Calculated properties

- trigonal Co4MoTa [P-3m1, trigonal]: PET-OMat-S (machine-learned potential) polycrystalline shear modulus in the Voigt-Reuss-Hill approximation 104.0 GPa, VRH-averaged elastic modulus E 267.8 GPa, C11 376.9 GPa, C12 131.4 GPa, C13 132.9 GPa, C33 339.5 GPa
- Ga6AsSb5 [Pmm2]: r²SCAN shear sound speed (polycrystalline) 2.590 km s⁻¹, Debye temperature derived from elastic moduli 282.2 K
- trigonal Ga2In2AsSb3 [P3m1, trigonal]: HSE12s calculated band gap Eg 0.00 eV
- orthorhombic CuPdPTe2 [Cmc21, orthorhombic]: r²SCAN ΔHf -0.17 eV/atom
- orthorhombic Mo3Nb [Immm, orthorhombic]: PBEsol lowest optical phonon frequency at Γ (imaginary shown as negative) 107.9 cm⁻¹
- orthorhombic Pd2Ti2GeSi [Pmc21, orthorhombic]: PET-OMat-S (machine-learned potential) bulk elastic modulus 156 GPa
- rhombohedral Cd7Se3Te4 [R3m, rhombohedral]: PBEsol+D3 (remark: doubtful: the gap is so narrow that the bands may be inverted) electron effective mass m* 0.05 mₑ
- tetragonal AlAgTe2 [I-42d, tetragonal]: PBEsol mean atomic volume 30.0 Å³/atom; vs experiment: volume 29.31 Å³/atom (diffraction)
- monoclinic Cu2UP2O10 [C2/m, monoclinic]: SevenNet-0 (machine-learned potential) mean atomic volume 13.6 Å³/atom
- rhombohedral NbKO3, (10-10)-plane biaxial strain: -2%: LDA one-third of the trace of the high-frequency dielectric tensor 5.635, direction-averaged n(0) 2.374; vs experiment: unstrained NbKO3 (Amm2): electronic permittivity 4.5 (single crystal, at 1060 nm, square of refractive index at 1.06 um), refractive index 2.3
- orthorhombic PdHf2N [Cmcm, orthorhombic]: SevenNet-l3i5 (machine-learned potential) ΔHf -1.18 eV/atom
- rhombohedral ZnCo4Sc3 [R-3m, rhombohedral]: r²SCAN lattice parameter along the a axis 4.293 Å, lattice parameter c 20.96 Å, ρ_calc 6.490 g/cc, nearest-neighbor distance averaged over all atoms 2.547 Å
- orthorhombic CdF2 [Pnma, orthorhombic]: GLLB-SC electron effective mass m* 0.43 mₑ; vs experiment: CdF2 (Fm-3m): electron mass 0.4 m_e
- Cd5S3Se2 [Cm]: PBEsol calculated minimum direct band gap 0.723 eV
- PbFCl-type BaFCl, same cell size and shape as BaFBr: HSE06 calculated band gap Eg 6.90 eV
- ZrPtGa [P-62m], on the lattice of ZrFeGa: r²SCAN average DOS within approximately ±0.2 eV of the Fermi level 0.272 states/eV per atom